Calculated properties

SevenNet-l3i5 (machine-learned potential) gives rhombohedral Cd4Zn3S6Se in No. 160 (biaxially strained by +1% in the (0001) plane) a V/N of 24.3 Å3/atom.
HISS+SOC gives orthorhombic BaCaIrAgN in No. 74 (biaxially strained by +1% in the (001) plane) a V/N of 22.8 Å3/atom.
DFT-LDA predicts that cubic MgTe (magnesium telluride) in No. 225 (biaxially strained by +1% in the (001) plane) has a V/N of 25.3 Å3/atom. Experiment gives unstrained MgTe (P63mc) a volume of 32.42 Å³/atom (diffraction).
HSE predicts that In3Al2P4Sb in R3m (+1.5% biaxial strain in the (0001) plane) has a V/N of 25.7 Å3/atom.
DFT-LDA predicts that tetragonal ordered GaSb0.2As0.8 in No. 82 has a V/N of 23.2 Å3/atom.
BEEF-vdW predicts that CuAl in Cmme has a V/N of 13.8 Å3/atom. Experimentally, CuAl (C2/m) has a volume of 14.03 Å³/atom (diffraction).
WC predicts that cubic TaNiSi in No. 216 has a V/N of 14.8 Å3/atom.
GGA-PBEsol predicts that rhombohedral CaPd2Sn in No. 166 has a V/N of 20.4 Å3/atom.
MACE-MPA-0 (machine-learned potential) gives Ti3N in P6322 a V/N of 13.9 Å3/atom.
rVV10 gives rhombohedral Br (bromine) in No. 166 a V/N of 33.7 Å3/atom. In the lab, Br (Cmce) shows a volume of 33.99 Å³/atom (250 K, diffraction).
GGA-PBEsol predicts that orthorhombic LaYMn2Rh2P4 in No. 21 has a V/N of 15.3 Å3/atom.
GGA-PBEsol gives orthorhombic ordered Ba0.5Sr0.5SbO2Cl in No. 38 a V/N of 19.4 Å3/atom.